First-principles data

- tetragonal Bi₂S₂Te [No. 139]: AM05 (remark: doubtful: it includes the strain energy of another functional's geometry) ΔEf -0.10 eV per atom
- monoclinic Pb₆S₂SeTe₃ [No. 12]: r2SCAN ΔEf -0.58 eV per atom
- monoclinic IrCo₅ [No. 12]: SevenNet-l3i5 (machine-learned potential) ΔEf 0.02 eV per atom
- orthorhombic CrRh₅ [No. 65]: PBEsol ΔEf -0.09 eV per atom
- trigonal InAl₅As₄P₂ [No. 156]: HSE06 (remark: doubtful: it includes the strain energy of another functional's geometry) ΔEf -0.59 eV per atom
- trigonal Sn₆Ge₅Si₅ [No. 156]: r2SCAN ΔEf 0.12 eV per atom
- rhombohedral zirconium ditelluride [No. 166]: PET-OMAD-S (machine-learned potential) (remark: doubtful: it includes the strain energy of another functional's geometry) ΔEf -0.87 eV per atom [measured: ZrTe2 (P-3m1): formation enthalpy -294.1 kJ/mol, or -1.016 eV/atom (powder, 298.15 K, fluorine combustion calorimetry)]
- tetragonal CuPbSeF [No. 129]: r2SCAN ΔEf -1.18 eV per atom
- monoclinic Rb₂PbCl₄ [No. 12]: WC ΔEf -1.77 eV per atom
- tetragonal In₅H₉ [No. 107]: rev-vdW-DF2 ΔEf 0.42 eV per atom
- La2InSi2 [C2/m]: PET-OMAD-S (machine-learned potential) ΔEf -0.58 eV per atom
- trigonal CuGe₄ [No. 152]: WC (remark: doubtful: it includes the strain energy of another functional's geometry) ΔEf 0.15 eV per atom